According to r²SCAN, tetragonal Hg$_{5}$Se$_{4}$Te (I$\bar{4}$m2, #119) (-3% uniaxial strain along [001], other dimensions held) has a theoretical band gap of 0.00 eV.
At the GGA-PBEsol level, trigonal SnLi$_{2}$N$_{2}$ (P$\bar{3}$m1, #164) shows a V/N of 10.0 Å3/atom.
According to PET-MAD-S 1.6 (machine-learned potential), YSc4N5 (I4/m) (+1% biaxial strain in the (110) plane) (remark: without LO-TO splitting) has a highest phonon wavenumber at q = 0 (without LO–TO splitting) of 563 cm⁻¹.
According to GGA-PBEsol, fcc Cu has a V/N of 11.5 Å3/atom. As measured, Cu (Fm-3m) has a volume of 11.49 Å³/atom (180 K, diffraction).
At the HSE level, MgGeN2 (P21/c) (-1% biaxial strain in the (010) plane) shows a theoretical band gap of 3.78 eV. Measurements on MgGeN2 (Pna21) find a band gap of 4.28 eV (film, optical transmittance).
At the EAM (force field) level, tetragonal Ni$_{6}$PdFe (P4/mmm, #123) (+3% biaxial strain in the (001) plane) shows a V/N of 11.7 Å3/atom.
According to GGA-PBEsol, hexagonal AlLuSc$_{2}$O$_{6}$ (P$\bar{6}$m2, #187) has a formation energy per atom of -3.35 eV atom⁻¹.
At the GFN1-xTB (tight binding) level, Ga5AlN6 (Cm) (-2.4% biaxial strain in the (001) plane) shows an E$_{strain}$ of 10.40 meV per atom and a mean in-plane stress σ$_{∥}$ (positive = tensile) of -5.584 GPa.
According to GGA-PBEsol, orthorhombic Cu$_{5}$AgNiPt (Pmm2, #25) (+0.75% uniaxial strain along [001]) has a distance from silver to the furthest atom in its first coordination sphere of 2.750 angstrom and a ⟨ε$_{⊥}$⟩ of -0.316 %.
At the GGA-PBEsol level, monoclinic AlAgSSe (Cc, #9) shows a mass density of 4.583 g/cc, an average distance from each atom to its closest neighbor of 2.354 angstrom, an a of 8.147 angstrom, a b-axis length of 8.164 angstrom, a c lattice constant of 6.681 angstrom and a lattice angle β of the conventional cell of 126.7 degrees.
At the GGA-PBEsol level, monoclinic In$_{3}$Cu$_{2}$ (C2/m, #12) shows a mean density of states in a window of roughly ±0.2 eV centred on E$_{F}$ of 0.358 states/eV per atom.
According to CHGNet 0.3.0 (machine-learned potential), Cu3Au-type Ir$_{3}$Ta (+2.25% biaxial strain in the (001) plane, other dimensions held) (remark: without LO-TO splitting) has a highest phonon wavenumber at q = 0 (without LO–TO splitting) of 90 cm⁻¹.
According to GGA-PBEsol, tetragonal Zr$_{2}$HfBa$_{3}$O$_{9}$ (P4/mmm, #123) (at 3 GPa) has a theoretical band gap of 3.21 eV.
At the LDA level, cubic ZnNi$_{3}$ (Pm$\bar{3}$m, #221) shows a Debye temperature Θ$_{D}$ from the average sound velocity of 434.5 K.
At the PBE+D3(BJ) level, orthorhombic MoW$_{3}$Se$_{8}$ (Imm2, #44) (-4.5% biaxial strain in the (010) plane) shows a V/N of 18.4 Å3/atom.
According to GGA-PBE, orthorhombic GaInPAs (Pmn2$_{1}$, #31) (+2% biaxial strain in the (001) plane, other dimensions held) has an average distance from each atom to its closest neighbor of 2.488 angstrom, a shortest As–X distance (X in the first shell) of 2.527 angstrom and a distance from arsenic to the furthest atom in its first coordination sphere of 2.707 angstrom.
At the r²SCAN level, monoclinic Hg$_{3}$Cd$_{5}$Te$_{8}$ (Pm, #6) (Pm order with 54% unlike pairs) shows a configurational energy relative to the ordered Pm structure containing 33% unlike pairs of 1.062 meV per atom.
At the r²SCAN level, tetragonal PtRb$_{2}$Cl$_{4}$ (P4/mmm, #123) (on the lattice of Cs2PtCl4) (remark: without LO-TO splitting) shows a highest phonon wavenumber at q = 0 (without LO–TO splitting) of 321 cm⁻¹.
At the SCAN level, HfGeSiO6 (P2) shows an effective mass of electrons of 0.61 m_0.
At the GGA-PBE level, CaMnO2 (C2/m) (-1.6% biaxial strain in the (001) plane) (remark: doubtful) shows a directional harmonic mean hole mass ⟨1/m$_{h}$*⟩⁻¹ of 1.309 m_0.
According to Stillinger-Weber (force field), Zn7S4Se3 (R3m) (-2.4% biaxial strain in the (0001) plane) has an E$_{strain}$ of 10.95 meV per atom and a mean in-plane stress σ$_{∥}$ (positive = tensile) of -3.725 GPa.
At the PW91 level, cubic NbN (Fm$\bar{3}$m, #225) shows a formation energy per atom of -1.02 eV atom⁻¹. In the lab, NbN (phase not stated) shows a formation enthalpy of -59 kcal/mol, or -1.28 eV/atom (298 K).
According to PET-OMat-S (machine-learned potential), orthorhombic PdCoFe$_{6}$ (Amm2, #38) has an incompressibility of 171 GPa.
At the GGA-PBEsol level, cubic Nb$_{2}$SrBaO$_{6}$ (Fm$\bar{3}$m, #225) (+1.5% biaxial strain in the (001) plane) shows a mean density of states in a window of roughly ±0.2 eV centred on E$_{F}$ of 0.246 states/eV per atom.
At the HSE level, a 2D form of TiSe$_{2}$ (remark: doubtful: this k-mesh is coarse for a metal) shows an E$_{vac}$ − E$_{F}$ of 5.13 eV.
According to MACE-MPA-0 (machine-learned potential), trigonal Ga$_{2}$CaSi$_{2}$O$_{8}$ (P$\bar{3}$c1, #165) has an incompressibility of 90 GPa.
According to GGA-PBEsol, alpha-Cd$_{3}$TeO$_{6}$ (+3% biaxial strain in the (010) plane) (remark: doubtful) has an E$_{strain}$ of 11.85 meV per atom.
According to PBEsol+D3(BJ), rhombohedral Zn$_{5}$S$_{3}$Se$_{2}$ (R3m, #160) (at 1 GPa) has a theoretical minimum direct energy gap of 1.873 eV.
According to GGA-PBE, a 2D form of Bi$_{2}$SeTe$_{2}$ has an average two-dimensional elastic modulus E$_{2D}$ of 59.69 N/m.
According to GGA-PBEsol, orthorhombic Sn$_{2}$InLiO$_{6}$ (Pmm2, #25) (-0.5% biaxial strain in the (001) plane) has a distance from oxygen to the furthest atom in its first coordination sphere of 2.284 angstrom and a strain along the (001) plane normal of 0.484 %.
According to GGA-PBEsol, rhombohedral MoReNa$_{2}$O$_{6}$ (R$\bar{3}$, #148) (+3.6% shear strain between [1-100] and [0001]) has a mean density of states in a window of roughly ±0.2 eV centred on E$_{F}$ of 0.276 states/eV per atom.
At the MACE-MPA-0 (machine-learned potential) level, rhombohedral Sb$_{2}$Al$_{3}$P$_{2}$As$_{3}$ (R3m, #160) shows a V/N of 25.8 Å3/atom.